Computed values

| formula | symmetry | case | experimental value | functional | volume [Å³ per atom] |
|---|---|---|---|---|---|
| LuBe13 | No. 226 | - | - | r²SCAN | 9.2 |
| Ga3Si5P2 | R-3m | no spin | - | r²SCAN | 20.5 |
| potassium cadmium fluoride | No. 127 | - | KCdF3 (Pnma): volume 16.13 Å³/atom (diffraction) | r²SCAN | 16.2 |
| Rb2Bi2Al2O7 | No. 164 | - | - | r²SCAN | 18.6 |
| LuAl3C3 | No. 194 | - | - | r2SCAN+rVV10 | 12.0 |
| Li4Be2GeSi | No. 187 | - | - | r²SCAN | 14.1 |
| Tl4BeO2F2 | No. 5 | - | - | r²SCAN | 19.9 |
| double perovskite NiMnIn2O6 | - | - | - | r2SCAN+U | 10.4 |
| Na2Ca3AuSb3 | No. 38 | - | - | HSE | 28.3 |
| indium(I) bromide | No. 63 | - | volume 32.67 Å³/atom (diffraction) | optB86b-vdW | 31.7 |
| orthorhombic sodium hydroxide | - | - | NaOH (P21/m): volume 10.98 Å³/atom (diffraction) | PBE0 | 11.0 |
| SrNiO2 | No. 63 | - | volume 14.34 Å³/atom (diffraction) | r²SCAN | 13.8 |